monoclinic Li₄Sr₄As₃P in Pm, at 1 GPa | HSE03 | calculated band gap 1.55 eV
rhombohedral SrB₂S₄ in R3̄ | BEEF-vdW | formation energy -1.04 eV per atom
monoclinic C₄HN₅ in P2₁/c, +1% uniaxial strain along [100] | r2SCAN+D3(BJ)-ATM | volume 12.4 Å³ per atom [experimental value: unstrained C4HN5 (P21/c): volume 12.52 Å³/atom (110 K, diffraction)]
L10 FePd in P4/mmm | r2SCAN | lowest optical phonon at the zone centre (negative if imaginary) 167.1 cm⁻¹
CH2ClI in Pna21, +1% biaxial strain in the (001) plane | r2SCAN+D3(BJ) | mean electron effective mass 1.44 electron masses
rhombohedral CdH₁₂TeO₉ in R3 | PBEsol | lowest optical phonon at the zone centre (negative if imaginary) 65.13 cm⁻¹ | mean electronic relative permittivity 2.914 | long-wavelength refractive index (mean over directions) 1.707 | birefringence (extraordinary less ordinary index) 0.000
monoclinic Cd₄GeSiO₈ in P2/m | rev-vdW-DF2 (remark: doubtful) | hole mass (harmonic mean over directions) 3.376 m_e
thiourea (CH₄N₂S) in Pnma, at 1.5 GPa | DD-RSH-CAM | calculated smallest direct gap 5.998 eV
orthorhombic Ni₂AuSn in Amm2 | SevenNet-0 (machine-learned potential) (remark: doubtful: it relaxed to a cell whose proportions differ from the given one's by over 8%) | formation energy -0.08 eV per atom
CaCoNi2Ga4 in R-3m, -1.5% biaxial strain in the (10-10) plane | r2SCAN (remark: doubtful: the average over energy may be far from the value at the Fermi level itself, and can even change the other way) | density of states within about 0.2 eV of the Fermi level 0.498 states/eV per atom
orthorhombic Cd₂ZnTe₃ in Immm | PBEsol | density of states within about 0.2 eV of the Fermi level 0.487 states/eV per atom
hexagonal In₂SnAs in P6₃/mmc | HSE06 | formation energy 0.00 eV per atom
rhombohedral VS₂H in R3m | LDA | bulk modulus 61 GPa
orthorhombic Si₇GeSn₆ in Imm2, at 8 GPa | GAM | volume 24.3 Å³ per atom
NpAlGa in P6/mmm, +3.6% biaxial strain in the (0001) plane | HSE06 | calculated band gap 0.00 eV
monoclinic Ag₂Al₂S₃Te in C2, -0.8% uniaxial strain along [001] | HSE06 | calculated smallest direct gap 2.652 eV | energy relative to the unstrained cell 0.199 meV/atom | uniaxial stress, positive in tension -0.331 GPa
monoclinic HfZrW₂C₂N₂ in C2/m | SevenNet-0 (machine-learned potential) | shear modulus (Hill average) 50.40 GPa | Young's modulus (Hill average) 142.6 GPa | Poisson's ratio (Hill average) 0.414 | longitudinal speed of sound in a polycrystal 5.277 km/s | transverse speed of sound in a polycrystal 2.017 km/s | elastic Debye temperature 301.3 K
Mg2GdPt9 in R-3m, on the lattice of Mg2GdNi9 | PBEsol+SOC (remark: doubtful) | net magnetic moment 0.57 μB per atom
monoclinic Nb₂Se₃ in P2₁/m, +1.2% biaxial strain in the (100) plane | optB88-vdW | density of states within about 0.2 eV of the Fermi level 0.523 states/eV per atom
trigonal Eu₂O₂Se in P3̄m1, on the lattice of Eu2O2S | OFR2 | density of states within about 0.2 eV of the Fermi level 1.340 states/eV per atom | spin polarisation near the Fermi level 99.90 % | largest spin moment on one atom 5.895 μB
monoclinic AuInGeSe₂S₂ in C2, -1.6% uniaxial strain along [100] | GLLB-SC | hole mass (harmonic mean over directions) 0.314 m_e
Y₂C electride, +1.5% biaxial strain in the (10-10) plane | r2SCAN | density of states within about 0.2 eV of the Fermi level 0.767 states/eV per atom | mean Fermi velocity 2.302 10⁵ m/s | energy relative to the unstrained cell 4.289 meV/atom | mean in-plane stress, positive in tension 1.958 GPa
tetragonal TiFe₂In in P4/mmm, spins up-down-up-down | WC (remark: doubtful: it includes the strain energy of another functional's geometry) | energy relative to the parallel start 7.666 meV per Fe atom
delafossite CuInO₂ in R3̄m, +1.12% shear strain between [0001] and [11-20] | r2SCAN (remark: doubtful) | hole mass (harmonic mean over directions) 3.217 m_e
Ba6Zn2AgIn3 in Immm | PET-OMat-S (machine-learned potential) | shear modulus (Hill average) 11.15 GPa | Young's modulus (Hill average) 28.72 GPa | Poisson's ratio (Hill average) 0.288 | longitudinal speed of sound in a polycrystal 2.670 km/s | transverse speed of sound in a polycrystal 1.457 km/s | elastic Debye temperature 145.1 K
triclinic Mg₄CdHgS₆ in P1 | evGW0@r2SCAN | calculated smallest direct gap 3.768 eV
orthorhombic BaSeBr in Immm | PBEsol (remark: without LO-TO splitting) | highest zone-center phonon frequency 271 cm⁻¹
cubic YbCu₂ in Fd3̄m, on the lattice of YbPt2 | r2SCAN (remark: doubtful: two programs disagree under PBEsol) | density of states within about 0.2 eV of the Fermi level 0.659 states/eV per atom
MgHg3STe3 in Pmm2 | PET-OMAD-S (machine-learned potential) | lowest optical phonon at the zone centre (negative if imaginary) 11.16 cm⁻¹
tetragonal La₂In₂O₄I₃Br in I4mm | r2SCAN+D3(BJ) | mean electron effective mass 0.40 electron masses
monoclinic ordered WSe₀.₂₅Te₁.₇₅ in Pm, +2.4% uniaxial strain along [100] | r2SCAN+rVV10 | volume 25.6 Å³ per atom
SiSe2 in C2221 | BEEF-vdW | formation energy -0.29 eV per atom [experimental value: SiSe2 (Ibam): formation enthalpy -180 kJ/mol, or -0.61 eV/atom (298 K, thermochemical tables)]